DFT results

wurtzite magnesium telluride
functional: HSE
calculated band-gap energy: 3.31 eV
experiment: band gap 3.49 eV (β, wurtzite, direct)

hexagonal Ni3In2Ge in P6/mmm, -2.4% biaxial strain in (11-20), no Poisson relaxation
functional: r²SCAN
calculated band-gap energy: 0.00 eV

tetragonal AgAuAl2Se4 in I-4, in the AgAuGa2Se4 lattice
functional: HISS
calculated band-gap energy: 2.17 eV

orthorhombic ordered Ga0.75Al0.25N in Amm2, +1.5% [001] uniaxial strain
functional: DD-PBE0
calculated band-gap energy: 3.57 eV
experiment: Ga0.75Al0.25N (alloy, P63mc): band gap 3.95 eV (film, 106 nm, 300 K, spectroscopic ellipsometry)

Zn3SiGe2P6 in C2
functional: HSE
calculated band-gap energy: 1.16 eV

rhombohedral CsRb2BiF6 in R3
functional: HISS+SOC
calculated band-gap energy: 6.26 eV

tetragonal AlB3N4 in P-4m2, -1.5% [110] uniaxial strain
functional: GFN1-xTB (tight binding)
calculated band-gap energy: 2.09 eV

orthorhombic Ba3SSe2 in Immm
functional: r2SCAN-L
calculated band-gap energy: 2.26 eV

LiYS2 in P4/mmm
functional: TPSS
calculated band-gap energy: 0.39 eV

cubic CaLaInSn in F-43m
functional: HSE
calculated band-gap energy: 0.00 eV

Ba2AgAu in P3m1
functional: GGA-PBEsol
calculated band-gap energy: 0.00 eV

orthorhombic indium vanadate
functional: N12
calculated band-gap energy: 3.13 eV